DFT results

| Crystal | Space group | System | measured | Theory | Remark | Result |
|---|---|---|---|---|---|---|
| L12 Pt3In | Pm-3m | Ca incorporated on the In sublattice (Ca_In), 1 in 8 | - | optB88-vdW | - | DOS near EF (about ±0.4 eV) 0.724 states/eV per atom |
| Zr2Cu2GeSiP2 | P-4m2 | W incorporated on the Zr sublattice (W_Zr), 1 in 8 | - | r²SCAN | - | unit cell dimension a 3.579 Å; lattice constant c 9.499 Å; average bond length at the dopant site (12 nearest neighbors) 2.862 Å; atomic volume change ΔΩ/Ω0 -1.484 % |
| discandium trisulfide | R-3 | neutral native Sc interstitial (Sc_i), 30-atom cell | - | r²SCAN | doubtful | total magnetic moment per cell 0.127 μB; maximum atom-resolved spin moment 0.040 μB |
| BaLa4(101) surface | I4/mmm | 3.7 Å film | - | HSE06 | - | computed bandgap energy 0.00 eV |
| SrSc2TiO6 | Pmn2_1 | Y incorporated on the Sr sublattice (Y_Sr), 1 in 4 | - | r²SCAN | - | total magnetic moment per cell 1 μB; maximum atom-resolved spin moment 0.670 μB |
| TiPo(10-10) surface | P6_3/mmc | 12.9 Å film | - | HSE06 | doubtful: it includes the strain energy of another functional's geometry | γ_surf -0.25 J/m² |
| Sc2Hf2N3 | P-1 | neutral C interstitial defect (C_i), 28-atom cell | - | r²SCAN+D3(BJ) | - | DOS near EF (about ±0.4 eV) 0.273 states/eV per atom |
| Sc2BiSbO8 | Immm | - | - | HSE06 | - | volumetric mass density 6.198 g/cm^3; average nearest-neighbor distance 2.012 Å; unit cell dimension a 6.398 Å; b 6.641 Å; lattice constant c 6.918 Å; mean Bi–neighbor distance (6 nearest neighbors) 2.091 Å |
| Nb4Pd7Pt5 | Cm | - | - | BEEF-vdW | - | cell volume per atom 16.0 Å³/atom |
| YAgPd6O8 | Pm-3 | neutral native O interstitial (O_i), 32-atom cell | - | r²SCAN | - | computed highest occupied to lowest unoccupied eigenvalue gap 0.000 eV |
| iron orthovanadate | Pnc2 | Ti incorporated on the Fe sublattice (Ti_Fe), 1 in 4 | undoped FeVO4 (phase I, P-1): band gap = 2.1 eV | HSE06 | not the ground state | computed largest spacing between adjacent energy levels near the Fermi level 1.746 eV; computed highest occupied to lowest unoccupied eigenvalue gap 0.190 eV; total magnetic moment per cell 14 μB; maximum atom-resolved spin moment 4.198 μB |
| BaSr2SnN | P2/m | Rb incorporated on the Ba sublattice (Rb_Ba), 1 in 6 | - | PBEsol | - | unit cell dimension a 5.231 Å; b 5.230 Å; lattice constant c 5.322 Å; average bond length at the dopant site (2 nearest neighbors) 2.867 Å; atomic volume change ΔΩ/Ω0 0.351 % |
| Ru3CoAgAl5 | Cm | neutral Ru vacancy (V_Ru) (next to 1 Ag, 7 Al, 2 Co and 4 Ru), 30-atom cell, from the pure elements | - | PET-OMat-S (machine-learned potential) | - | E_form 1.83 eV |
| TaPt2 | I4/mmm | (110) surface, 9.5 Å film | - | AM05 | doubtful: it includes the strain energy of another functional's geometry | γ_surf 2.24 J/m² |
| IrIn5(100) surface | I4/mcm | 7.1 Å film | - | PBEsol | - | DOS near EF (about ±0.2 eV) 0.657 states/eV per atom |
| PdAu2Al6(001) surface | Immm | 12.6 Å film | - | optB86b-vdW | - | DOS near EF (about ±0.2 eV) 0.395 states/eV per atom |
| B2NAs | C2 | two-dimensional (2D) nanosheet, 2 layers | - | HSE06@PBE | - | computed bandgap energy 2.45 eV |
| D022 vanadium trialuminide | - | Y incorporated on the vanadium sublattice (Y_V), 1 in 9 | - | BEEF-vdW | - | DOS near EF (about ±0.4 eV) 0.336 states/eV per atom |
| lead(II) selenate(001) surface | P2_1/c | 3.5 Å film | bulk PbSeO4 (P21/c): band gap = 4.3 eV (powder, diffuse reflectance) | HISS+SOC | - | computed minimum direct band gap 5.605 eV |
| La2HfZrPt2 | Ibam | (001) surface, 4.7 Å film | - | HSE06 | - | WF 2.71 eV |
| RuFeIr4 | Pmmm | - | - | PBEsol | - | unit cell dimension a 2.680 Å; b 3.764 Å; lattice constant c 8.000 Å; volumetric mass density 19.05 g/cm^3; average nearest-neighbor distance 2.630 Å; min. internuclear distance 2.580 Å |
| LaPt3Sb | I4mm | - | - | r²SCAN | - | heat of formation -0.88 eV per atom |
| alpha-cristobalite beryllium difluoride(001) surface | P4_12_12 | 8.3 Å film | - | WC | - | electron affinity χ 1.82 eV |
| Zr4FeAg | P4/mcc | - | - | HSE06 | doubtful: it includes the strain energy of another functional's geometry | heat of formation 0.15 eV per atom |